compound  symmetry  system  functional  remark  result  observed
MgP2  Pna21  -  MACE-MPA-0 (machine-learned potential)  -  VRH shear modulus G 15.66 GPa; Hill Young's modulus EH 42.94 GPa; νH 0.371; longitudinal sound velocity vl (polycrystalline) 6.064 km/s; polycrystalline shear wave velocity 2.743 km/s; Debye temperature derived from elastic moduli 324.1 K  -
YNiCuZn  R3m, #160  (11-20) surface, 6.2 Å thick layer  rMS-RPBEl  -  DOS near EF (about ±0.2 eV) 0.504 states/eV per atom  -
CaRhZn  C2/m, #12  Ag atom occupying a Zn lattice site (AgZn), 1 of 12 replaced  r2SCAN  -  substitution energy 0.49 eV  -
GdF3  Pnma  (010) surface, 3.5 Å film  r2SCAN  -  surface energy γ 0.61 J m-2  -
V3Cu2  I4/mmm, #139  -  PET-OMat-S (machine-learned potential)  -  elastic tensor component C44 48.07 GPa; νH 0.344; longitudinal sound velocity vl (polycrystalline) 5.788 km/s; polycrystalline shear wave velocity 2.824 km/s; Debye temperature derived from elastic moduli 402.8 K  -
Na2Tl3Br5  C2/m  (110) surface, 8.4 Å film  HSE03  -  IP 6.06 eV  -
EuCrO4  I41/amd  -  MACE-MPA-0 (machine-learned potential)  -  volume per atom 15.0 Å3/atom  volume 13.76 Å³/atom (diffraction)
Cu2GeSTe2  Imm2  -  HSE06  -  computed band gap Eg 0.00 eV  -
Ag4Cu  P4/mmm, #123  -  SevenNet-0 (machine-learned potential)  -  volume per atom 16.9 Å3/atom  -
La2C2N4O  C2/c, #15  P atom occupying an O lattice site (PO), 1 of 6 replaced  DD-PBE0  -  computed largest spacing between adjacent energy levels near the Fermi level 2.445 eV; computed E_gap (HOMO-LUMO) 2.445 eV; net spin magnetisation per cell 1 μ_B; largest on-site spin moment 0.537 μ_B  -
Na2HfI6  R-3, #148  ultrathin sheet, 2L  HSE06+D3  -  cleavage energy Ecl 0.13 J m-2  -
Hg2Zn3Se2S2Te  Pm  -  r2SCAN  -  volume per atom 25.2 Å3/atom  -
In5N2P2Sb  I-4m2, #119  (100) surface, 7.8 Å thick layer  PBEsol  -  DOS near EF (about ±0.2 eV) 0.110 states/eV per atom  -
Rh3In2S2  R-3m, #166  -  rev-vdW-DF2  -  DOS near EF (about ±0.4 eV) 0.465 states/eV per atom  -
gamma′-TaCo3  -  Mg atom occupying a Ta lattice site (MgTa), 1 of 8 replaced  r²SCAN+SOC  -  DOS near EF (about ±0.4 eV) 0.965 states/eV per atom  -
In2SnS  I-42d  As substituting for Sn, 1 in 8  WC  doubtful: it includes the strain energy of another functional's geometry  substitution energy -0.18 eV  -
CoNi2Zn  R-3m, #166  (11-20) surface, 6.3 Å thick layer  PBEsol  -  average nearest-neighbor distance ⟨dNN⟩ 2.382 Å; slab thickness between the outermost nuclei 5.356 Å; minimum atomic pair distance r_min 2.288 Å  -
CeCuOS  P4/nmm, #129  (100) surface, 7.7 Å thick layer  PBEsol  -  surface energy γ 0.88 J m-2  -
Al6N5As  R3, #146  Ga atom occupying an Al lattice site (GaAl) (site 2 of 4), 1 of 12 replaced  DD-PBE0  -  computed largest spacing between adjacent energy levels near the Fermi level 3.355 eV; computed E_gap (HOMO-LUMO) 3.355 eV  -
WV2O5N  Pc, #7  two solute atoms far from each other  HSE06  doubtful: it includes the strain energy of another functional's geometry  E(pair) − E(isolated defects) -0.044 eV  -
Ag2BiSbSe4  Imma, #74  (110) surface, 8.6 Å thick layer  HSE06  -  computed minimum vertical band gap 1.499 eV  -
Ti3Se2  I4/mmm, #139  Te atom occupying a Se lattice site (TeSe), 1 of 10 replaced  r²SCAN+D3(BJ)  -  length of lattice vector a 3.364 Å; cell length c 16.50 Å; average nearest-neighbor distance at the 5-coordinate dopant site 2.771 Å; volume change per atom 2.280 %  -
Ga2Al6N6AsP  Cm  -  SevenNet-l3i5 (machine-learned potential)  -  K0 121 GPa  -
Rb2MoO4  C2/m  N substituting for O (site 1 of 3), 1 in 16  LDA  -  net spin magnetisation per cell 1 μ_B; largest on-site spin moment 0.820 μ_B  -
Fe4CoSi  P4/mmm  (110) surface, 7.9 Å film  HSE06  -  DOS near EF (about ±0.2 eV) 0.233 states/eV per atom; DOS spin polarization near EF 1.42 %; largest on-site spin moment 3.244 μ_B  -
AgAl  Pmmn, #59  -  r2SCAN  -  DOS near EF (about ±0.2 eV) 0.222 states/eV per atom; mean Fermi velocity ⟨vF⟩ 8.896 10⁵ m/s  -
La4Zn2In  R-3m  -  r2SCAN  -  DOS near EF (about ±0.2 eV) 1.002 states/eV per atom  -
chalcopyrite CuAlSe2  I-42d  In substituting for Al, 1 in 8  LDA  doubtful: it includes the strain energy of another functional's geometry  substitution energy 0.98 eV  -
Sc4RhPd2Ag  R-3m, #166  (10-10) surface, 4.0 Å thick layer  PBEsol  -  DOS near EF (about ±0.2 eV) 0.795 states/eV per atom  -
MnPtCuAl  F-43m, #216  (110) surface, 4.2 Å thick layer  vdW-DF-cx  -  work function Φ 4.34 eV  -
BaIrGa2  R-3m, #166  (10-10) surface, 12.3 Å thick layer  HISS  doubtful: it includes the strain energy of another functional's geometry  surface energy γ 1.15 J m-2  -
Ba3Mg2Zn  P4/mmm  (101) surface, 11.7 Å film  HSEsol  -  DOS near EF (about ±0.2 eV) 0.887 states/eV per atom  -